formula; symmetry; case; method; remark; result; experiment
As3PNb4O16; P1; -; DFT (PBEsol); -; formation energy from the elements -2.15 eV/atom; -
AlSr3N3; P6_3/m; -; DFT (PBEsol); -; V/N 18.8 A^3/atom; -
Td-tungsten ditelluride; -; 2D slab, 2 layers; PBE+D3(BJ); -; cleavage energy Ecl 0.59 J m⁻²; -
SnGaTe2; P4/mmm; (110) facet, 12.2 Å film; DFT (r2SCAN); -; "average nearest-neighbour interatomic distance 2.943 Å; slab thickness d between the centres of the outermost atoms 9.637 Å; shortest interatomic distance d_min 2.819 Å"; -
Li4PH; I4_1/a; (001) facet, 6.0 Å film; HSE06@PBE; -; IP 3.85 eV; -
Cu4CoIrMoW; Amm2; -; vdW-DF-cx; -; electronic density of states near the Fermi level (within about 0.4 eV) 0.915 states/eV per atom; -
WS2 (tungsten disulfide); P6_3/mmc; 2D slab, 2 layers; DFT (LDA); -; IP 5.50 eV; WS2 (R3m): ionisation energy = 5.74 eV (film, 1 layer)
HfSSe; P3m1; Br incorporated on the S sublattice, 1 in 9; DFT (LDA); doubtful; "total magnetic moment per cell 0.000 μB; maximum atom-resolved spin moment 0.000 μB"; -